First-principles data

When the (1 1 1) L12 Co3Pt surface (film thickness 6.2 Å) is calculated with DFT-r2SCAN, the near-Fermi-level density of states (DOS, window half-width ≈ 0.2 eV) is 0.977 states/eV per atom, the spin polarization near the Fermi level is -83.05 % and the maximum spin magnetic moment on a single atom is 2.022 Bohr magnetons. When the (11-20) Ge4Si3C surface (R3m) (film thickness 7.5 Å) is calculated with DFT-r2SCAN, the surface energy σ is 0.85 J m-2. We ran HSE06@PBE on In_Al in delafossite AgAlO2 (R-3m) (substituted fraction x = 1/7) and found that its calculated width of the largest electronic gap close to E_F is 2.570 eV and its calculated occupied-unoccupied gap is 2.570 eV. Experiment gives undoped AgAlO2 (R-3m) an optical gap of 3.6 eV (powder, diffuse reflectance). When a freestanding sheet of rhombohedral CrCl3 (R-3) (1L nanosheet) is calculated with rev-vdW-DF2, the mean distance to the closest neighbouring atom is 2.342 angstrom, the vertical height h between the lowest and highest atoms is 2.669 angstrom and the a is 5.951 angstrom.